DFT results

In the lab, CuSbS2 (Pnma) shows a smallest direct gap of 1.41 eV (orthorhombic chalcostibite, powder, UV-VIS-NIR diffuse reflectance).
Task: estimate the HLE17 result for chalcostibite CuSbS2 in Pnma (on the r2SCAN+rVV10 structure).
Answer: calculated least direct gap 1.25 eV